DFT-PBEsol gives Al4CuPt (R-3m, rhombohedral) (remark: without LO-TO splitting) a highest Γ-point phonon frequency of 299 cm^-1.
DFT-PBEsol predicts that Cd2ZnSSe2 (P3m1) has a theoretical bandgap energy of 0.55 eV.
DFT-HSE06 gives B2Ni2Ta (I4/mmm, tetragonal) (in the unit cell of HfNi2B2) a DOS within ~0.2 eV of EF of 0.426 states/eV per atom.
DFT (LDA) gives B4InP4Sb (I-4, tetragonal) a direction-averaged hole mass mh (harmonic mean) of 0.463 m_0.
DFT-r2SCAN gives ordered Cd0.25Zn0.75WO4 (P2, monoclinic) an average of the 6 shortest interatomic distances from the Cd site of 2.233 Å.
DFT-HSE06 gives F2HNa3 (Immm, orthorhombic) a theoretical bandgap energy of 5.87 eV.
HISS gives Br2H3ITe3Th3 (Cm, monoclinic) a theoretical Eg (direct) of 3.143 eV.
DFT-r2SCAN predicts that H4La4S2SeTe (C2/m, monoclinic) (biaxially strained by -0.75% in the (010) plane) has a maximum first-shell bond length around sulfur of 3.044 Å and a strain component in the direction normal to (010) of 0.428 %.
DFT (LDA) predicts that AtBa2O6Rb (R-3, rhombohedral) has a volume per atom of 17.4 Å³ per atom.
DFT-PBEsol predicts that As3Y2Zr (I4/mmm, tetragonal) has a theoretical bandgap energy of 0.00 eV.
PET-OMat-S (machine-learned potential) gives zinc selenide (R3m, rhombohedral) a lowest optical-branch frequency at the BZ center (negative for an imaginary mode) of 43.18 cm^-1.
DFT (LDA) gives AlF6Y (Fm-3m, cubic) (biaxially strained by -1.5% in the (001) plane) a strain energy Es of 6.423 meV atom⁻¹ and an avg. in-plane stress (+ = tension) of -4.740 GPa.
GLLB-SC gives ordered Ga0.25Al0.75N (C2/m, monoclinic) (biaxially strained by -1.5% in the (001) plane) a theoretical Eg (direct) of 6.043 eV. As measured, Ga0.25Al0.75N (alloy, wurtzite, P63mc) has a band gap of 5.25 eV (film, 300 K, deep-UV photoluminescence).
vdW-DF2 predicts that antiperovskite Ca3OSn (biaxially strained by +0.75% in the (111) plane) has a strain energy Es of 0.961 meV atom⁻¹ and an avg. in-plane stress (+ = tension) of 0.931 GPa.
BEEF-vdW predicts that AgPt2Y2 (Immm, orthorhombic) (remark: doubtful: it relaxed to a cell whose proportions differ from the given one's by over 8%) has a DOS within ~0.2 eV of EF of 0.470 states/eV per atom.
evGW0@r²SCAN predicts that BeHg3S4 (I-42m, tetragonal) (biaxially strained by -0.5% in the (001) plane) has a theoretical Eg (direct) of 1.377 eV.
DFT-HSE06 predicts that Au3TaSSe3 (R3m) has a theoretical Eg (direct) of 1.939 eV.
MACE-MPA-0 (machine-learned potential) gives PdPt7Si4 (I-42m) a θD^el of 250.8 K.
DFT-r2SCAN predicts that BaCu2MgP2 (P-3m1, trigonal) (+1% (11-20) biaxial strain, out-of-plane dimension fixed) has a DOS within ~0.2 eV of EF of 0.084 states/eV per atom, a strain energy Es of 2.077 meV atom⁻¹ and an avg. in-plane stress (+ = tension) of 1.728 GPa.
r²SCAN+rVV10 gives NSc3Si (P4/mbm, tetragonal) a volume per atom of 16.2 Å³ per atom.
PBEsol+U predicts that zircon-type yttrium orthovanadate (biaxially strained by -1.5% in the (001) plane) has a strain energy Es of 4.822 meV atom⁻¹ and an avg. in-plane stress (+ = tension) of -4.052 GPa.
DFT-PBEsol gives CrB-type vanadium monoboride (biaxially strained by +2.4% in the (100) plane) (remark: without LO-TO splitting) a highest Γ-point phonon frequency of 738 cm^-1.
PET-MAD-S 1.6 (machine-learned potential) gives nickel germanide (P4/nmm, tetragonal) (-4.5% (110) biaxial strain, out-of-plane dimension fixed) a strain energy Es of 73.91 meV atom⁻¹ and an avg. in-plane stress (+ = tension) of -23.30 GPa.
vdW-DF3-opt2 gives Hf2N3Na (P-3m1, trigonal) a lowest optical-branch frequency at the BZ center (negative for an imaginary mode) of 68.45 cm^-1.